Within HSE06, monoclinic Nb3ScYC4 in Cm, No. 8 (+1.2% equibiaxial strain in (001)) is found to have an electronic density of states near the Fermi level (within about 0.2 eV) of 0.263 states/eV per atom, a strain energy per atom of 5.422 meV atom⁻¹ and an average in-plane stress (σxx + σyy)/2 (tensile > 0) of 5.330 GPa.

Within PBEsol, tetragonal AuPtTaMg in P4/mmm, No. 123 is found to have an electronic density of states near the Fermi level (within about 0.4 eV) of 0.589 states/eV per atom.

Within r²SCAN+D3(BJ), monoclinic C2H6N4Se2 in P21/c, No. 14 (+1% equibiaxial strain in (001)) is found to have a conduction-band effective mass of 3.18 mₑ.

In2BAl2P5 in I-4m2 was studied in r2SCAN, where its theoretical bandgap equals 0.9 eV.

chalcopyrite CuBSe2 in I-42d was studied in PBEsol, where its theoretical bandgap equals 1.4 eV.

trigonal Ti2ReS2Se4 in P3m1, No. 156 was studied in rev-vdW-DF2, where its heat of formation equals -0.8 eV atom⁻¹.

tetragonal MnK2Cl4Br2 in I4/mmm, No. 139 (uniaxial strain ε = +1.2% along [001]) was studied in r2SCAN, where its maximum site-projected spin moment equals 3.076 μ_B.

As measured, InSe (P63/mmc) has a band gap of 1.34 eV (as the energy of the lowest free exciton, at 17 K, by optical absorption, on a single crystal). Within GW (G0W0@HSE06), beta-InSe in P63/mmc (+1% uniaxial strain along [0001]) is found to have a theoretical min. direct gap of 1.640 eV.

hexagonal Ir6Ge2Si in P-62m, No. 189 (at the lattice parameters of Ni6Ge2Si) was studied in AM05, where its electronic density of states near the Fermi level (within about 0.2 eV) equals 0.943 states/eV per atom.

Within PBEsol, Cr5Ir in P4/mmm (at 2 GPa) (remark: doubtful: the average over energy may be far from the value at the Fermi level itself, and can even change the other way) is found to have an electronic density of states near the Fermi level (within about 0.2 eV) of 1.016 states/eV per atom.

Within r2SCAN, trigonal Zn3MgS3Te in P3m1, No. 156 is found to have an atomic volume of 23 Å³/atom.

Within PBEsol, monoclinic TiScNa2O4 in P2/m, No. 10 (at the lattice parameters of Na2ScCrO4) is found to have a net magnetic moment μ of 0.1 Bohr magnetons per atom.